full-Heusler LiIrGa2, +3% equibiaxial strain in (001), other strain components zero by BLYP -> density of states within about 0.2 eV of the Fermi level 0.451 states/eV per atom, mean Fermi velocity 6.740 10⁵ m/s, energy relative to the unstrained cell 15.38 meV/atom, mean in-plane stress, positive in tension 5.206 GPa
Si3Ge2Sn in No. 156 by SCAN -> density of states within about 0.2 eV of the Fermi level 0.046 states/eV per atom
Ru2FePb in No. 225 by WC -> mean Fermi velocity 3.744 10⁵ m/s, largest spin moment on one atom 3.107 μB
monoclinic Ga2S3 by GGA-PBE -> volume 22.9 Å³ per atom [observed: volume = 21.34 Å³/atom (294 K, diffraction)]
Ta2Nb3CN4 in No. 8 by r2SCAN+rVV10 (remark: doubtful: it includes the strain energy of another functional's geometry) -> energy of formation -1.23 eV per atom
ordered In0.5Ga0.25Al0.25As in No. 25 by r²SCAN -> volume 25.5 Å³ per atom
SnGe3C4 in R-3m by PBE0+D3(BJ)-ATM (remark: doubtful: it includes the strain energy of another functional's geometry) -> energy relative to the Pm order 25.08 meV/atom
ZrNF in No. 216, under uniaxial strain of +1% in the [001] direction by PET-OMat-S (machine-learned potential) -> volume 11.8 Å³ per atom